{"compound": "wolframite-type nickel(II) molybdate", "method": "DFT-HSE06", "remark": "not the ground state", "largest atomic spin magnetic moment [Bohr magnetons]": 1.710, "observed": "NiMoO4 (C2/m): ordered moment 1.62 μB (for Ni, 1.5 K, neutron powder diffraction)"}
{"compound": "Na2UO3", "space_group": "C2/m", "system": "(010) surface, 10.2 Å film", "method": "HISS", "largest atomic spin magnetic moment [Bohr magnetons]": 1.651}
{"compound": "KMnSbI6", "space_group": "P312", "system": "(11-20) surface, 15.1 Å film", "method": "DFT-HSE06", "remark": "doubtful: the result may have an error that comes from the set-up or the analysis", "largest atomic spin magnetic moment [Bohr magnetons]": 4.690}
{"compound": "CuO8P2Zn2", "space_group": "P-1, No. 2", "system": "(001) facet, 6.1 Å film", "method": "PBEsol+SOC", "largest atomic spin magnetic moment [Bohr magnetons]": 0.588, "maximum absolute site-resolved orbital moment m_orb [Bohr magnetons]": 0.093}
{"compound": "In2MnSe6Zr2", "space_group": "C2/m, No. 12", "method": "HLE16", "largest atomic spin magnetic moment [Bohr magnetons]": 4.555}
{"compound": "Cr3O8Zn2", "space_group": "C2/m, No. 12", "system": "(100) facet, 9.5 Å film", "method": "PBEsol+SOC", "largest atomic spin magnetic moment [Bohr magnetons]": 2.027, "maximum absolute site-resolved orbital moment m_orb [Bohr magnetons]": 0.053}
{"compound": "F5MgMo", "space_group": "C2/c, No. 15", "method": "DFT (LDA)", "remark": "not the ground state", "largest atomic spin magnetic moment [Bohr magnetons]": 1.877}
{"compound": "Cs2H6MnNa", "space_group": "P-3m1, No. 164", "method": "DFT-PBEsol", "largest atomic spin magnetic moment [Bohr magnetons]": 1.690}
{"compound": "KLi2NiO2", "space_group": "I4/mmm, No. 139", "method": "HISS", "largest atomic spin magnetic moment [Bohr magnetons]": 0.910}
{"compound": "CuFHO", "space_group": "P21/c, No. 14", "method": "r2SCAN+D4", "largest atomic spin magnetic moment [Bohr magnetons]": 0.719}
{"compound": "I5Li2Mn", "space_group": "Cm, No. 8", "method": "DFT-PBEsol", "largest atomic spin magnetic moment [Bohr magnetons]": 3.754}
{"compound": "CrCs2F6", "system": "thin (110)-oriented layer, about 13 Å thick, with H for the outermost F", "method": "DFT-HSE06", "largest atomic spin magnetic moment [Bohr magnetons]": 1.755}
{"compound": "LiFeSi2O6", "space_group": "C2/c", "method": "DFT-r2SCAN", "remark": "not the ground state", "largest atomic spin magnetic moment [Bohr magnetons]": 4.051}
{"compound": "MgNNi", "space_group": "P4/mmm, No. 123", "system": "(110) facet, 13.2 Å film", "method": "DFT (LDA)", "remark": "doubtful", "largest atomic spin magnetic moment [Bohr magnetons]": 0.042}
{"compound": "FrRuF6", "space_group": "R-3m", "system": "(11-20) surface, 8.1 Å film", "method": "HISS", "largest atomic spin magnetic moment [Bohr magnetons]": 1.963}
{"compound": "Cs2Mn3Se4", "space_group": "Ibam, No. 72", "method": "DFT-PBEsol", "remark": "not the ground state; doubtful: it relaxed to a cell whose proportions differ from the given one's by over 8%", "largest atomic spin magnetic moment [Bohr magnetons]": 4.332}